When GaInSb$_2$ (C222, orthorhombic) is calculated with DFT (PBEsol), the unit cell dimension a is 3.165 angstrom, the lattice parameter b is 23.69 angstrom, the unit cell dimension c is 7.942 angstrom, the density is 7.163 g/cc, the avg. NN distance r$_{NN}$ is 2.876 angstrom and the avg. distance from In to its 6 NNs is 3.040 angstrom.
We ran PBE0@PBE on the (11-20) surface of Mg2PBr (R3m) (8.5 Å film) and found that its computed minimum direct energy gap is 2.679 eV.
We ran rev-vdW-DF2 on a neutral Ga vacancy in GaAl2PAs2 (P3m1) (24-atom cell) and found that its computed largest gap near E$_F$ is 1.083 eV and its computed HOMO-LUMO gap is 0.000 eV.
When a sheet of 3R-TaS2 (R3m) (2 layers) is calculated with DFT-LDA, the D(E) averaged from about 0.2 eV below to about 0.2 eV above E$_F$ is 0.746 states/eV per atom.
We ran DFT-LDA on the (11-20) surface plane of AsAuTe$_2$ (P3m1, trigonal) (9.4 Å film) and found that its work function Φ is 4.74 eV.
We ran DFT (PBE) on the (001) surface plane of Fe$_2$Mn (Fmmm, orthorhombic) (12.1 Å film) and found that its net magnetic moment μ is 1.78 μB/atom.
When a nanosheet of r-boron nitride (1 layer) is calculated with non-SCC DFTB+LJ (tight binding), the harmonic average of the effective mass of holes over crystal directions is 0.650 m₀.
When the (010) surface plane of Pb$_3$S$_2$Se (Immm, orthorhombic) (12.0 Å film) is calculated with DFT (PBEsol), the E$_{vac}$ − E$_{CBM}$ is 3.43 eV.
We ran revPBE+D3(BJ) on V$_{\mathrm{O}}$[0] (site 5 of 6) in Mg$_5$O$_6$Zn (Amm2, orthorhombic) (48-atom cell, from the pure elements) (remark: doubtful: it includes the strain energy of another functional's geometry) and found that its energy of formation is 5.79 eV.
We ran DFT (PBEsol) on the (110) surface of GaVS4 (Cmcm) (5.6 Å film) and found that its avg. NN distance r$_{NN}$ is 2.139 angstrom, its distance between the top and bottom atomic planes of the slab is 4.369 angstrom and its shortest interatomic distance is 2.050 angstrom.
We ran r2SCAN meta-GGA on Cl$_6$CsPtRb (F-43m, cubic) and found that its harmonic average of the effective mass of holes over crystal directions is 3.160 m₀ and its enthalpy of mixing ΔH$_{mix}$ from the Fm-3m end members Cs$_2$PtCl$_6$ and Rb$_2$PtCl$_6$ is 3.419 meV/atom.
When HfSe$_4$Sn (P-3m1, trigonal) is calculated with r2SCAN+D3(BJ), the computed largest gap near E$_F$ is 0.765 eV and the computed HOMO-LUMO gap is 0.765 eV.
We ran DFT (PBEsol) on the (001) surface plane of Ge$_2$Si$_3$ (C2/m, monoclinic) (10.6 Å film, hydrogen-capped) and found that its surface energy referenced to the bulk and molecular H$_2$ is 0.401 J/m^2.
When a neutral Nb vacancy (site 1 of 3) in TaNb3P4 (P1) (24-atom cell, from the pure elements) is calculated with MACE-MPA-0 (machine-learned potential), the energy of formation is 3.07 eV.
When the (001) surface plane of GeSi$_3$Ti$_2$ (P2/c, monoclinic) (8.6 Å film) is calculated with r2SCAN meta-GGA, the work function Φ is 3.82 eV.
In the lab, WS2 (R3m) shows an ionisation energy of 5.74 eV (film, 1 layer). We ran HSE06 hybrid DFT on a sheet of 3R-WS2 (R3m) (1 layer) and found that its E$_{vac}$ − E$_{VBM}$ is 6.06 eV.